DFT results

## monoclinic Ga2Se3
PBE+D4 results
remark: doubtful: it includes the strain energy of another functional's geometry
E_form: -0.57 eV per atom
measured: Ga2Se3 (phase not stated): formation enthalpy -406 kJ/mol, or -0.841 eV/atom (298 K, emf cell)

## BiNa2SbO4 in C2, monoclinic
MACE-MPA-0 (machine-learned potential) results
volume: 16.1 Å³ per atom

## Au3PtSr4As4 in P63/mmc, hexagonal, neutral hydrogen interstitial defect (H_i), periodic cell with 24 atoms
PBE results
maximum host-atom displacement: 0.205 Å

## FeCoNi2 in Pmmm
PBEsol results
volume: 10.1 Å³ per atom

## TiZr2SSe5 in Cm, monoclinic
PBE+D3(BJ) results
average interlayer distance d: 5.936 Å

## WNbSi4 in Cmmm, orthorhombic, neutral niobium on the tungsten site (Nb_W), supercell size: 36 atoms, reference: pure elements
r2SCAN results
remark: doubtful: it includes the strain energy of another functional's geometry
E_form: -0.30 eV

## Rh in Fm-3m, cubic, (0 0 1) surface plane, thickness t = 23.0 Å
PBE results
surface formation energy: 2.37 J m-2

## Bi5SbSe3Te3 in P3m1, trigonal
rVV10 results
E_form: -0.26 eV per atom

## AgLi2P in P63/mmc, hexagonal, (0001) surface plane, thickness t = 3.8 Å
PBEsol results
surface formation energy: 0.58 J m-2

## ZnCdSe2 in P3m1, trigonal
PBE0@PBE results
calculated bandgap: 2.16 eV
measured: ZnCdSe2 (alloy, F-43m): band gap 2.1 eV (experimental value quoted from Adachi's 2009 compilation)

## PtIr6 in R-3m, rhombohedral
PET-MAD-S 1.6 (machine-learned potential) results
E_form: 0.02 eV per atom

## YMo4N5 in P4/mmm, neutral N vacancy (4-fold site), 30-atom cell, from the pure elements
PBEsol results
E_form: 2.84 eV

## CoSi2 in I4/mmm, tetragonal, zinc atom occupying a silicon lattice site (Zn_Si), +1% biaxial strain in the (001) plane, 1/16 doping
PBEsol results
electronic density of states near the Fermi level (within about 0.4 eV): 0.424 states/eV per atom

## 2H-AlP, (10-10) surface plane, thickness t = 13.5 Å
PET-OMat-S (machine-learned potential) results
surface formation energy: 0.79 J m-2

## MoNbTi2N4 in P-3m1, trigonal, tungsten atom occupying a molybdenum lattice site (W_Mo), 1 of 4 replaced
PBE results
electronic density of states near the Fermi level (within about 0.4 eV): 0.585 states/eV per atom

## SnGe4SeTe4 in R3m, rhombohedral, (11-20) surface plane, thickness t = 4.2 Å
PBEsol results
surface formation energy: 0.29 J m-2